Simulation summary

When Fe1 Ga1 Hf1 Pd1 (#119) (+1.2% shear strain between [001] and [110]) is calculated with HSE, the net magnetic moment is 0.00 μB/atom. We ran HSE on CuSbTe2 (copper antimony ditelluride) (#38) and found that its density of states within about 0.2 eV of the Fermi level is 0.325 states/eV per atom and its mean Fermi velocity is 7.581 10⁵ m/s. When Ga2 In5 N8 Sb1 (#156) (on the lattice of In5Ga2AlN8) is calculated with TPSS, the calculated band gap is 0.00 eV. When Al1 Cu11 (#12) is calculated with PET-OMat-S (machine-learned potential), the bulk modulus is 139 GPa. We ran GGA-PBEsol on Ba1 F6 Mo1 (#148) and found that its formation energy is -3.01 eV/atom. We ran optPBE-vdW on Ge2 Ir1 La1 Mg1 (#5) and found that its calculated band gap is 0.00 eV. When Hf4TeS (Amm2) is calculated with r2SCAN-L, the density of states within about 0.4 eV of the Fermi level is 0.450 states/eV per atom. We ran rev-vdW-DF2 on Mo2 Se1 Te7 W2 (#156) (-1% uniaxial strain along [1-100]) and found that its volume is 24.6 Å³/atom. We ran GGA-PBEsol on MgHfO3 (magnesium hafnate) (#99) and found that its lowest optical phonon at the zone centre (negative if imaginary) is 68.58 cm⁻¹, its mean electronic relative permittivity is 3.918, its long-wavelength refractive index (mean over directions) is 1.980 and its birefringence (extraordinary less ordinary index) is -0.012. We ran GGA-PBEsol on TiVMn4 (P-3m1) and found that its lowest optical phonon at the zone centre (negative if imaginary) is 118.3 cm⁻¹. We ran r2SCAN+D3(BJ) on C17H15NO4 (P1) (+1% biaxial strain in the (001) plane) and found that its mean in-plane stress, positive in tension is 0.107 GPa. We ran r²SCAN on Ag2 Li1 Sb1 Se4 (#82) and found that its formation energy is -0.41 eV/atom. We ran optB88-vdW on Pt1 Si3 Ti1 W1 (#38) and found that its density of states within about 0.2 eV of the Fermi level is 0.576 states/eV per atom. When B4N2PAs (Cm) is calculated with r²SCAN, the density is 3.582 g/cm³, the mean distance to the nearest neighbour is 1.612 Å, the lattice constant a is 11.98 Å, the lattice constant b is 2.666 Å, the lattice constant c is 5.247 Å and the β of the conventional cell is 101.6 °. When LiNbRhAl (F-43m) is calculated with HSE, the bulk modulus is 168 GPa. As measured, KNiCl3 (P63cm) has a volume of 23.80 Å³/atom (diffraction). When KNiCl3 (potassium nickel trichloride) (#221) is calculated with GGA-PBEsol (remark: not the ground state; doubtful), the volume is 20.3 Å³/atom. When Cu1 K2 Na2 Pd1 S4 (#8) is calculated with PBEsol+DMFT, the largest lasting moment of a d shell in the paramagnet is 0.067 μB, the largest instantaneous moment of a d shell is 0.790 μB and the mass enhancement of the quasiparticles is 1.041. When C3H6NSb (#15) is calculated with MACE-MPA-0+D3(BJ) (machine-learned potential), the lowest optical phonon at the zone centre (negative if imaginary) is 20.03 cm⁻¹. We ran r²SCAN on C1 Nb2 Ta1 (#65) and found that its density of states within about 0.2 eV of the Fermi level is 0.490 states/eV per atom and its mean Fermi velocity is 4.208 10⁵ m/s. We ran r2SCAN-L on Co1 Fe1 Ga1 Ru1 (#216) and found that its formation energy is -0.19 eV/atom. When Mn3 Nb1 Zn8 (#156) is calculated with PET-OMat-S (machine-learned potential), the bulk modulus is 89 GPa. We ran HSE on Hf6 N6 S2 Te1 (#162) and found that its lowest optical phonon at the zone centre (negative if imaginary) is 38.47 cm⁻¹. We ran MACE-MPA-0 (machine-learned potential) on Al1 Au1 Cu2 (#123) (remark: without LO-TO splitting) and found that its highest zone-center phonon frequency is 247 cm-1. When Ag2 O2 Pd1 (#71) (-2% biaxial strain in the (010) plane) is calculated with r²SCAN, the longest distance from Ag to its first shell of neighbours is 2.315 Å and the strain normal to the (010) plane is 1.615 %.